compound, symmetry, case, method, remark, result, experimental value
Ge1 Ni1 Pt3 Si3, "Pm, no. 6", -, DFT (r2SCAN), -, D(E) averaged from about 0.4 eV below to about 0.4 eV above EF 0.277 states/eV per atom, -
MgZnO2, C2/m, -, HSE06@PBE, -, computed maximum bandgap in the neighbourhood of the Fermi energy 3.909 eV; computed HOMO-LUMO energy gap ΔEHL 3.909 eV, Mg0.5Zn0.5O (alloy): band gap = 4.5 eV (film)
Fe2CoNi, Pmma, -, DFT (r2SCAN), -, D(E) averaged from about 0.2 eV below to about 0.2 eV above EF 0.828 states/eV per atom; spin polarisation near the Fermi level -70.24 %; maximum spin magnetic moment on a single atom 2.836 μ_B, -
Cd1 Cs1 Se3 Y1, "Cmcm, no. 63", "neutral vacancy on the selenium sublattice (VSe) (4-fold site), 36-atom cell, from the pure elements", DFT-PBEsol, -, formation energy 2.38 eV, -
C1 Ge5, "P-1, no. 2", "neutral vacancy on the carbon sublattice (VC), 24-atom cell, Ge-rich", DFT-PBE, -, formation energy 1.11 eV, -
Mn1 Sb4, -, "(110) thin film, about 8 Å thick, with Bi for the outermost Sb", DFT-PBE, -, magnetic moment per atom 0.71 μ_B/atom, -
Si4 Ta1 Ti1, "P2/c, no. 13", -, DFT-PBEsol, -, D(E) averaged from about 0.4 eV below to about 0.4 eV above EF 0.284 states/eV per atom, -
rutile-type ZrO2, "P42/mnm, no. 136", "(100) slab, 7.4 Å film", SevenNet-l3i5 (machine-learned potential), -, surface energy 1.10 J m⁻², "ZrO2 (monoclinic, P21/c): mean surface energy = 3.4 J/m² (surface enthalpy, anhydrous surface, averaged over facets, calorimetry on nanoparticles)"
Pb4CdTe5, I4/m, "I substituting for Te (next to 2 Cd and 4 Pb), 1 in 20", DFT-PBEsol, -, computed HOMO-LUMO energy gap ΔEHL 0.000 eV, -
rock salt NbC, -, -, DFT-PBEsol, -, D(E) averaged from about 0.4 eV below to about 0.4 eV above EF 0.354 states/eV per atom, -
N2 Ti1 V1, "P4/mmm, no. 123", -, DFT-PBEsol, -, formation energy -1.57 eV/atom, -
Cd6 Sb1 Sn1, "P4/mmm, no. 123", -, DFT-PBEsol, -, formation energy 0.08 eV/atom, -
Ag3 Cu4 Pt1, "R3m, no. 160", -, EAM (force field), -, Hill shear modulus 36.48 GPa; Hill Young's modulus EH 99.60 GPa; stiffness matrix element C11 190.1 GPa; stiffness matrix element C12 102.1 GPa; stiffness matrix element C13 83.44 GPa; stiffness matrix element C33 191.0 GPa, -
Mg3 S6 Se1 Zn4, "P1, no. 1", "neutral vacancy on the zinc sublattice (VZn) (site 1 of 4), 28-atom cell, from the pure elements", DFT-PBEsol, -, formation energy 4.37 eV, -
ordered CdS0.5Se0.5, "P3m1, no. 156", "(11-20) slab, 6.3 Å film", PET-MAD-S 1.6 (machine-learned potential), -, surface energy 0.39 J m⁻², -
C2 Si1 W1, "P3m1, no. 156", -, DFT (r2SCAN), -, unit cell dimension a 3.093 angstrom; lattice parameter c 11.11 angstrom, -
Al1 C1 In1 Te1, "R3m, no. 160", -, vdW-DF2, -, D(E) averaged from about 0.4 eV below to about 0.4 eV above EF 0.315 states/eV per atom, -
Al3 As3 Ga3 P2 Sb1, "P31m, no. 157", "gallium-site silicon (SiGa), 1 in 9", DFT (r2SCAN), doubtful, ΔE_sub 1.63 eV, -
Cu3Si, I4/mmm, "(100) surface, 5.4 Å film", DFT-PBEsol, -, work function 4.77 eV, -
Br1 Mg2 P1, "R3m, no. 160", "(11-20) slab, 12.7 Å film", SCAN, -, VBM depth below vacuum 5.31 eV, -
Ge3 Nb1, "Pm-3n, no. 223", "neutral antisite germanium on the niobium sublattice (GeNb), 32-atom cell", DFT (r2SCAN), -, average outward movement of the atoms coordinating the defect site 0.117 angstrom; maximum atomic displacement in the host lattice 0.118 angstrom, -
Hf1 Li2 Mo1 O6, "R3, no. 146", "neutral antisite lithium on the hafnium sublattice (LiHf), 40-atom cell", DFT-PBEsol, -, total spin moment per cell 3 μ_B; maximum spin magnetic moment on a single atom 0.553 μ_B, -
TiO2(B), C2/m, "(001) surface, 12.5 Å film", DFT-PBEsol, "doubtful: the k-points may have missed a band edge, or a crossing of bands", VBM depth below vacuum 6.97 eV, "TiO2 (P42/mnm): ionisation energy = 7.57 eV (single crystal, (001) face, UPS work function plus XPS valence-band edge)"
Ge1 Si1 W1, "Cmcm, no. 63", -, DFT-PBE, -, D(E) averaged from about 0.2 eV below to about 0.2 eV above EF 0.178 states/eV per atom, -